DFT results

ordered Mn3Si0.5Sn0.5C (space group #123), biaxially strained by -1.2% in the (001) plane by PBEsol => volume 10.6 Å³/atom
MoGeSi (space group I4mm), +2.4% biaxial strain in the (110) plane by MACE-MPA-0 (machine-learned potential) => volume 15.1 Å³/atom
indium gallium sulfide (InGaS3) (space group #161) by PBE => volume 20.7 Å³/atom
ordered Sn0.5Ge0.5O2 (space group #65), at a pressure of 7.5 GPa by PBEsol => volume 10.4 Å³/atom
chalcopyrite AgInSe2 (space group #122), biaxially strained by -1% in the (001) plane by PBEsol (remark: without LO-TO splitting) => highest Γ-point phonon frequency 205 cm⁻¹; vs expt.: unstrained AgInSe2 (I-42d): highest zone-centre phonon 219 cm⁻¹ (single crystal, polarised far-infrared reflectivity at room temperature)
monoclinic AgO, biaxially strained by +0.8% in the (001) plane by HSE06@PBE (remark: doubtful: the step to a band edge, which was taken from another method's bands, may not hold here) => theoretical energy band gap 0.62 eV; vs expt.: unstrained AgO (P21/c): band gap 1.0 eV (lower end of a quoted experimental range)
intermetallic LiCaPb2 (space group #216) by PW91 => mean density of states in a window of roughly ±0.2 eV centred on EF 0.454 states/eV per atom, average vF 6.129 10⁵ m/s
Sn2SSe (space group Amm2) by LDA => average electron effective mass 0.20 m_0
ordered Rb0.75Li0.25Ge (space group #62) by HSE06 => theoretical energy band gap 1.64 eV
hexagonal close-packed Ru, +2.25% (0001) biaxial strain, out-of-plane dimension fixed by PBEsol => theoretical energy band gap 0.00 eV; vs expt.: unstrained Ru (hexagonal, P63/mmc): band gap 0 eV (a metal, no gap)
CoAl2O4 (space group Fd-3m), +3.6% biaxial strain in the (001) plane by PBE => largest on-site spin moment 2.686 μ_B; vs expt.: unstrained CoAl2O4 (spinel, Fd-3m): ordered moment 1.9 μB (for Co, 3 K, neutron powder diffraction)
intermetallic Hf3Ti3AuAl2 (space group #38) by PBE => density of states at the Fermi level 0.895 states/eV per atom
GaB5N4Sb2 (space group #38) by PBE+D3(BJ) => density ρ 4.635 g/cm³, average nearest-neighbor distance ⟨dNN⟩ 1.616 Å, lattice parameter along the a axis 5.908 Å, b 2.708 Å, cell parameter along the c axis 18.96 Å, average Sb-site bond length (3 nearest neighbors) 2.514 Å
alpha-MgCl2 (space group #166), biaxially strained by +1.2% in the (0001) plane by MACE-MPA-0+D3(BJ) (machine-learned potential) => lowest q = 0 optical phonon frequency ν_opt (minus sign if imaginary) 152.9 cm⁻¹
GaAlPBi (space group #1) by HSE06 (remark: doubtful: it includes the strain energy of another functional's geometry) => ΔE vs. Pmm2 order 6.129 meV/atom
GeSiN2O (space group #4), biaxially strained by +1.5% in the (010) plane by MACE-MPA-0 (machine-learned potential) => volume 13.6 Å³/atom